DFT results

LaNi2Al3 (Cmcm); r²SCAN; rms Fermi velocity: 4.02 10⁵ m/s; plasma frequency along the a axis: 3.76 eV; ω_p,b: 2.93 eV; c-axis plasma frequency: 2.89 eV
rhombohedral BiAlO3 (R3c), ion: Cu, by: interstitial, directions: 1; a learned potential (on structures that it relaxed and DFT didn't); MLFF-predicted migration energy E_m of Cu_i along the easiest route: 1.18 eV
Ga₂AlP₃ (Cmc2₁); r²SCAN; atomic volume: 20.4 Å^3/atom
Zn7HfPO4N5 (Cc); r²SCAN; ρ: 6.29 g/cm³; formation energy with respect to competing phases: 56 meV atom⁻¹; cohesion energy: 4.21 eV atom⁻¹
K₂CuAlAs₂ (Ibam); r²SCAN+rVV10; atomic volume: 23.1 Å^3/atom
CoAlSi₂Te₆ (R3); r²SCAN+rVV10; barrier height for layer gliding: 1.35 meV/Å^2
YFe₂Si₃ (P3̄m1); PBEsol; formation energy: -0.69 eV atom⁻¹
Y₂O (P3̄m1), NSP calculation; r²SCAN; atomic volume: 24.2 Å^3/atom
KSiON (Cmce); r²SCAN; ρ: 2.70 g/cm³; formation energy with respect to competing phases: 156 meV atom⁻¹; cohesion energy: 5.01 eV atom⁻¹
NaCd₂ScHf₂S₈ (P222₁); r²SCAN+rVV10; atomic volume: 22.6 Å^3/atom
Pd₂ZnSi(101̄) (P2₁); r²SCAN; E_vac − E_F: 4.75 eV
LaTaO₄ (lanthanum tantalate) (P2/c); r²SCAN (remark: without LO-TO splitting); highest optical phonon frequency at Γ: 788 1/cm; vs measured: LaTaO4 (P21/c): highest zone-centre phonon = 832 cm⁻¹ (polycrystal, 97.5% dense, infrared reflectivity fit)
BaZnS₂(001) (Pnma); r²SCAN; surface energy per unit area: 0.59 J m-2
CdAs₂O₆ (cadmium metaarsenate) (P3̄1m), (21̄1̄2) facet; r²SCAN+rVV10; surface energy per unit area: 1.21 J m-2
Ti8N8H (F-43m), no spin; r²SCAN; ρ: 5.33 g/cm³; cohesion energy: 6.28 eV atom⁻¹; DOS(E_F): 0.414 per eV per atom
In3AlAs4 (P-43m); HSE06; formation energy: -0.41 eV atom⁻¹
BeSi₂CN₂ (Cmc2₁); HSE06; formation energy: -0.92 eV atom⁻¹
GeSiO₄ (P3₁21); HSE06; calculated smallest direct band-gap energy E_g,dir: 6.55 eV; calculated band gap including spin-orbit coupling: 6.45 eV
CsBaTi₅NbBi₄Sb₄(001) (Fmm2); r²SCAN+rVV10; surface energy per unit area: 0.19 J m-2
AgCu2SbS4 (I-42m); r²SCAN+rVV10; shear modulus: 20 GPa; elastic modulus (E): 56 GPa
L10-ordered MnGa(110); r²SCAN; surface energy per unit area: 1.31 J m-2
La₃Sb₂Se₃ (P4/nmm), NSP calculation; r²SCAN; atomic volume: 28.7 Å^3/atom
spinel cobalt ferrite; r²SCAN+U; ρ: 5.16 g/cm³; formation energy with respect to competing phases: 11 meV atom⁻¹; vs measured: density = 5.29 g/cm³ (spinel, X-ray density)
Sm₃Ru₄Ge₁₃ (Pm3̄n); r²SCAN; atomic volume: 18.5 Å^3/atom; vs measured: volume = 18.32 Å³/atom (diffraction)
Cu3PSe3S (Pmn21); HSE06; calculated smallest direct band-gap energy E_g,dir: 1.41 eV; calculated band gap including spin-orbit coupling: 1.35 eV
BaGe₂O₅ (barium digermanate) (C2/m); r²SCAN; ρ: 6.04 g/cm³; cohesion energy: 5.23 eV atom⁻¹
CuSeO4 (P-1); r²SCANh; calculated VBM–CBM gap: 3.27 eV
Na₂IrN (P3₁12); r²SCAN; formation energy: -0.18 eV atom⁻¹
Ni2B (Cmce), (210) surface, no spin; r²SCAN; surface energy per unit area: 2.36 J m-2
Rb₂CeO₃ (C2/m); r²SCAN; formation energy: -2.56 eV atom⁻¹
RbRhGe (P4/nmm); r²SCAN; shear modulus: 7 GPa; elastic modulus (E): 18 GPa
Ho7Pt3 (P63mc); r²SCAN (remark: 4f moments left out); maximum magnetic moment on an individual atom: 0.18 μ_B; saturation magnetization: 0.10 T; spin polarization ratio at the Fermi energy (absolute value): 23 %